{"formula": "ordered MgS0.25Se0.75", "sg": "Pm-3m, No. 221", "case": "uniaxial strain ε = +0.8% along [110]", "xc": "optPBE-vdW", "volume [Å³ per atom]": 20}
{"formula": "AgSbS", "sg": "Pmn2_1, No. 31", "xc": "LDA", "lowest optical phonon at the zone centre (negative if imaginary) [cm⁻¹]": 32.68}
{"formula": "Hg6S3SeTe2", "sg": "P3m1", "xc": "PBEsol", "lowest optical phonon at the zone centre (negative if imaginary) [cm⁻¹]": 14.77}
{"formula": "Ga3SbAs2", "sg": "I-4m2", "xc": "PBEsol", "remark": "doubtful: two programs disagree under PBEsol", "lattice thermal conductivity along the c axis at 300 K [W/(m K)]": 16.09}
{"formula": "Hf4PtPd", "sg": "P4/mmm", "xc": "PBEsol", "formation energy [eV per atom]": -0.6}
{"formula": "ordered In0.5Ga0.5Sb0.25As0.75", "sg": "R3m, No. 160", "xc": "PBEsol", "formation energy [eV per atom]": -0.2}
{"formula": "Rb3Tl2InO6", "sg": "C2/m, No. 12", "case": "at the lattice parameters of Cs3Tl2InO6", "xc": "PBEsol", "calculated band gap [eV]": 0.9}
{"formula": "ordered Mg0.25Cd0.75Se0.25Te0.75", "sg": "P3m1, No. 156", "case": "uniaxial strain ε = -1.5% along [11-20]", "xc": "PBEsol", "energy relative to the unstrained cell [meV/atom]": 0.873, "uniaxial stress, positive in tension [GPa]": -0.576}
{"formula": "Ti2Ag", "sg": "I4/mmm, No. 139", "case": "uniaxial strain ε = -1.5% along [001]", "xc": "HSE12s", "lowest optical phonon at the zone centre (negative if imaginary) [cm⁻¹]": 132.8}
{"formula": "CuGeAsTe", "sg": "R3m, No. 160", "xc": "PBEsol", "remark": "metallic, and in good metals electrons carry most of the heat; the lattice part leaves out scattering by electrons, so may be too high", "electronic thermal conductivity by Wiedemann Franz at 300 K (r2SCAN) [W/(m K)]": 15.00, "lowest optical phonon at the zone centre (negative if imaginary) [cm⁻¹]": 45.36, "mean lattice thermal conductivity at 300 K [W/(m K)]": 11.19, "lattice thermal conductivity across the c axis at 300 K [W/(m K)]": 11.50, "lattice thermal conductivity along the c axis at 300 K [W/(m K)]": 10.59, "mean lattice thermal conductivity at 300 K with a single isotope of each element [W/(m K)]": 11.52}
{"formula": "ordered Mg0.75Zn0.25Se0.75Te0.25", "sg": "Pm, No. 6", "xc": "evGW0@r2SCAN", "calculated band gap [eV]": 3.6}
{"formula": "CaPd3B", "sg": "P4mm, No. 99", "xc": "optPBE-vdW", "remark": "without LO-TO splitting", "highest zone-center phonon [cm⁻¹]": 507}
{"formula": "Cs2H4AsP", "sg": "Imm2, No. 44", "xc": "r2SCAN-L", "formation energy [eV per atom]": -0.4}
{"formula": "ZrMn2O6", "sg": "P-31m, No. 162", "xc": "r2SCAN+rVV10", "remark": "not the ground state", "volume [Å³ per atom]": 10}
{"formula": "InBN2", "sg": "P-4m2, No. 115", "case": "at a pressure of 3 GPa", "xc": "PET-MAD-S 1.6 (machine-learned potential)", "volume [Å³ per atom]": 10}
{"formula": "BaCa2Br6", "sg": "P-31m", "case": "-1.2% uniaxial strain along [0001]", "xc": "PET-OMat-S (machine-learned potential)", "remark": "without LO-TO splitting", "highest zone-center phonon [cm⁻¹]": 193}
{"formula": "Ba2TlTaO6", "sg": "Fm-3m, No. 225", "xc": "PBEsol", "static dielectric constant": 57}
{"formula": "Si3Ge2Sn", "sg": "I-4m2, No. 119", "case": "uniaxial strain ε = -1.2% along [001]", "xc": "GFN1-xTB (tight binding)", "volume [Å³ per atom]": 24}
{"formula": "LiK2AgO2", "sg": "I4/mmm", "xc": "r2SCAN", "density [g/cm³]": 3.188, "mean distance to the nearest neighbour [Å]": 2.143, "lattice constant a [Å]": 5.578, "lattice constant c [Å]": 7.534, "mean distance from the Li site to its 2 nearest neighbours [Å]": 1.755}
{"formula": "Sn2Sb2Se5", "sg": "Cm, No. 8", "xc": "BEEF-vdW", "volume [Å³ per atom]": 30}
{"formula": "B4N3P", "sg": "Cm, No. 8", "case": "-0.5% (001) biaxial strain", "xc": "PBEsol on HSE06 bands + SOC", "electron mobility at 300 K (mean over directions) [cm²/(V s)]": 506.3, "electron mobility at 300 K (in the strained plane, on average) [cm²/(V s)]": 519.6, "electron mobility at 300 K (normal to the strained plane) [cm²/(V s)]": 479.8, "hole mobility at 300 K (mean over directions) [cm²/(V s)]": 401.7, "hole mobility at 300 K (in the strained plane, on average) [cm²/(V s)]": 479.5}
{"formula": "stannite Cu2ZnGeSe4", "sg": "I-42m", "case": "+1% biaxial strain in the (001) plane", "observed": "unstrained Cu2ZnGeSe4 (I-42m): a = 5.606 Å (reported as stannite, Cu/Zn disorder likely, X-ray diffraction); unstrained Cu2ZnGeSe4 (stannite, I-42m): density = 5.52 g/cm³ (X-ray)", "xc": "r2SCAN", "lattice constant a [Å]": 5.634, "lattice constant c [Å]": 11.06, "density [g/cm³]": 5.497, "mean distance to the nearest neighbour [Å]": 2.411, "shortest distance from Zn to its first shell of neighbours [Å]": 2.488, "longest distance from Zn to its first shell of neighbours [Å]": 2.488}
{"formula": "tetragonal scheelite bismuth orthovanadate", "sg": "I4_1/a, No. 88", "case": "+1.5% (110) biaxial strain", "observed": "unstrained BiVO4 (Pbcn): volume = 13.46 Å³/atom (diffraction)", "xc": "r2SCAN", "volume [Å³ per atom]": 13}
{"formula": "V3WRu2", "sg": "P4/mmm, No. 123", "xc": "SG4", "volume [Å³ per atom]": 14}
{"formula": "LiMoOsAl", "sg": "F-43m, No. 216", "case": "+2.4% (001) biaxial strain", "xc": "MS0", "volume [Å³ per atom]": 14}
{"formula": "ruthenium oxide", "sg": "P4_2/mnm, No. 136", "case": "+1.5% (110) biaxial strain", "xc": "PBEsol", "lowest optical phonon at the zone centre (negative if imaginary) [cm⁻¹]": 183.7}
{"formula": "BaSeSO6", "sg": "R3, No. 146", "xc": "optPBE-vdW", "highest zone-centre vibration of the computed cell [cm⁻¹]": 1152, "energy of mixing from BaS2O6 and BaSe2O6 in the R3 structure [meV/atom]": 0.586}
{"formula": "Mg2HgGe", "sg": "Fm-3m, No. 225", "xc": "r2SCAN+D3(BJ)", "formation energy [eV per atom]": -0.2}
{"formula": "V2Fe3Al", "sg": "P4/mmm, No. 123", "xc": "PBEsol", "remark": "without LO-TO splitting", "highest zone-center phonon [cm⁻¹]": 389}
{"formula": "ordered PbSnSe0.5STe0.5", "sg": "Pmmm, No. 47", "xc": "r2SCAN", "highest zone-centre vibration of the computed cell [cm⁻¹]": 215.9}
{"formula": "TbTlSe2", "sg": "R-3m, No. 166", "observed": "a = 4.21, c = 23.13 Å (α-NaFeO2 type); TbTlSe2 (monoclinic): density = 7.22 g/cm³ (X-ray)", "xc": "PBEsol", "lattice constant a [Å]": 4.128, "lattice constant c [Å]": 22.74, "density [g/cm³]": 7.739, "mean distance to the nearest neighbour [Å]": 2.957, "mean distance from Tb to its 6 nearest neighbours [Å]": 2.859}
{"formula": "LuO2", "sg": "C2/m, No. 12", "xc": "LMBJ", "calculated smallest direct gap [eV]": 5.885}